Calculations on bismuth tribromide (C2/m, monoclinic) with PBE+D3(BJ) yield a volume of 35.6 Å³ per atom. In the lab, it shows a volume of 36.37 Å³/atom (diffraction). With DFT (PBEsol), we obtain for PdPtTe2 (P-3m1, trigonal) (at 1 GPa) a volume of 21.3 Å³ per atom.